First-principles data

PBEsol gives HfCoNiSi2 (I-4m2) ((110)-plane biaxial strain: +3.6%, cell clamped out of plane) a DOS within ~0.2 eV of E_F of 0.671 states/eV per atom, an electron spin polarization in an energy window around E_F of 3.73 %, a largest atomic spin magnetic moment of 0.440 Bohr magnetons, a strain energy per atom of 44.59 meV per atom and an average in-plane stress (tensile positive) of 14.01 GPa. PBEsol gives CuAlCr4S8 (F-43m) ((111) plane strained biaxially by +2%) an a of 9.896 Å, a crystallographic density D_x of 3.807 g/cc, a mean nearest-neighbour distance of 2.307 Å, a shortest Al–neighbor distance in the first coordination shell of 2.275 Å, a distance from aluminum to the furthest atom in its first coordination sphere of 2.299 Å and a strain along the (111) plane normal of -1.627 %. Measurements on unstrained CuAlCr4S8 (F-43m) find a = 9.941 Å (300 K, synchrotron powder XRD). LDA gives LiMoPO5 (Pnma) (+0.5% biaxial strain in the (100) plane) a DOS within ~0.4 eV of E_F of 0.275 states/eV per atom, an electron spin polarization in an energy window around E_F of 11.00 %, a largest atomic spin magnetic moment of 0.742 Bohr magnetons, a strain energy per atom of 0.588 meV per atom and an average in-plane stress (tensile positive) of 1.480 GPa. LDA gives NiFe (Imma) (remark: doubtful: it includes the strain energy of another functional's geometry) a relative energy vs. R-3m ordering of -16.55 meV per atom. PBEsol predicts that A-type yttrium oxide has a V/N of 13.3 Å3/atom. When Y2O3 (Ia-3) is measured, the volume is 14.91 Å³/atom (diffraction). PET-MAD-S 1.6+D3(BJ) (machine-learned potential) predicts that Sb2Se2Te (R-3m) ((0001)-plane biaxial strain: +2%, cell clamped out of plane) (remark: without LO-TO splitting) has a highest-frequency Γ mode without LO–TO splitting of 197 cm⁻¹. optB88-vdW predicts that HgCdTe2 (R3m) has a calculated band-gap energy of 0.00 eV. HSE06 predicts that Cu2InGaO4 (P-3m1) ((0001) plane strained biaxially by -1.2%) has a calculated direct gap E_g,dir of 2.814 eV.